Crystal & Symmetry & System & Method & Remark & Heat of formation [eV atom⁻¹] & experiment \\
\hline
Sn$_{2}$Pb$_{2}$S$_{3}$Se & P4mm, no. 99 & - & GGA-PBEsol & - & -0.50 & - \\
Hf$_{2}$ZrSeS$_{5}$ & Cm, no. 8 & - & r2SCAN+D3(BJ) & - & -1.83 & - \\
Ni6SnGeSe8 & Imm2 & - & GGA-PBEsol & - & -0.19 & - \\
Ni$_{2}$Cu$_{2}$AuZr & Imm2, no. 44 & - & GGA-PBEsol & - & -0.38 & - \\
Al$_{3}$Rh$_{2}$Ti & P4/mmm, no. 123 & - & SOGGA & doubtful: it includes the strain energy of another functional's geometry & -0.84 & - \\
ZnAg$_{3}$Cu$_{3}$Ni & Amm2, no. 38 & - & GGA-PBEsol & - & 0.07 & - \\
Al$_{10}$Ru$_{2}$NbTaTi$_{2}$ & I4/mmm, no. 139 & - & r²SCAN & - & -0.36 & - \\
SnCu$_{5}$ & R32, no. 155 & - & PET-OMAD-S (machine-learned potential) & - & 0.01 & - \\
GaAlCa$_{2}$As$_{2}$O$_{2}$ & Cm, no. 8 & - & r2SCAN+D3(BJ) & doubtful: it includes the strain energy of another functional's geometry & -1.96 & - \\
AlCuY & P$\bar{6}$2m, no. 189 & - & HSE & doubtful: it includes the strain energy of another functional's geometry & -0.51 & - \\
SrZrSbAsO8 & Cm & - & GGA-PBEsol & - & -2.13 & - \\
Al$_{2}$S$_{3}$ & I4$_{1}$md, no. 109 & - & vdW-DF-cx & doubtful: it includes the strain energy of another functional's geometry & -1.14 & Al2S3 (P61): formation enthalpy -724 kJ/mol, or -1.501 eV/atom (single crystal, 298 K) \\
CrLiSe$_{2}$ & R$\bar{3}$m, no. 166 & - & r²SCAN & - & -1.10 & - \\
Ga$_{5}$InAl$_{2}$As$_{7}$Sb & Pm, no. 6 & - & GGA-PBEsol & - & -0.26 & - \\
Ga$_{2}$Ni$_{6}$N & Fm$\bar{3}$m, no. 225 & - & HSE & doubtful: it includes the strain energy of another functional's geometry & -0.23 & - \\
Bi$_{2}$InSc$_{3}$O$_{4}$ & Amm2, no. 38 & - & GGA-PBEsol & - & -2.20 & - \\
HgTe & P4$_{2}$/mnm, no. 136 & - & MS-PBEl & - & -0.19 & HgTe (F-43m): formation enthalpy -7.6 kcal/mol (298 K) \\
Ga$_{6}$Ni$_{2}$RuCo$_{3}$ & I4mm, no. 107 & - & GGA-PBEsol & - & -0.36 & - \\
Co$_{2}$IrHf$_{2}$ & P4/mbm, no. 127 & - & r²SCAN & - & -0.43 & - \\
Hg$_{2}$Cd$_{3}$ZnS$_{4}$Se$_{2}$ & P1, no. 1 & - & GGA-PBEsol & - & -0.50 & - \\
Ta3MoGa2C2 & P3m1 & - & PET-MAD-S 1.6 (machine-learned potential) & - & -0.49 & - \\
Rh$_{5}$MoV$_{4}$ & P4/mmm, no. 123 & - & AM05 & doubtful: it includes the strain energy of another functional's geometry & -0.33 & - \\
Cr$_{3}$Mo$_{3}$W$_{6}$C$_{7}$N$_{5}$ & P1, no. 1 & - & GGA-PBEsol & - & -0.28 & - \\
In$_{3}$Al$_{3}$Co$_{8}$Mn$_{2}$ & Pm, no. 6 & - & SevenNet-0 (machine-learned potential) & - & -0.17 & - \\
InAuNi$_{2}$ & I$\bar{4}$m2, no. 119 & - & r²SCAN & - & -0.03 & - \\
Co$_{2}$MnSe$_{6}$ & C2/m, no. 12 & atomically thin sheet, thickness 1 layer & MS-B86bl & doubtful: it includes the strain energy of another functional's geometry & -0.35 & - \\
Au$_{2}$Ag$_{6}$Li$_{3}$ & C2/m, no. 12 & - & OFR2 & doubtful: it includes the strain energy of another functional's geometry & -0.20 & - \\
Ba2TiO4 & P21/c & - & GGA-PBEsol & - & -3.09 & formation enthalpy -2243 kJ/mol, or -3.321 eV per atom \\
Lu$_{4}$Y$_{3}$LaO$_{12}$ & Pm, no. 6 & - & WC & doubtful: it includes the strain energy of another functional's geometry & -3.66 & - \\
RhIr$_{4}$Nb$_{5}$ & P4/mmm, no. 123 & - & SG4 & doubtful: it includes the strain energy of another functional's geometry & -0.52 & - \\
BiAgRb$_{2}$Cl$_{6}$ & I4/m, no. 87 & - & HSE & - & -1.42 & - \\
TiZrSi & P4/nmm, no. 129 & - & BEEF-vdW & - & -0.77 & - \\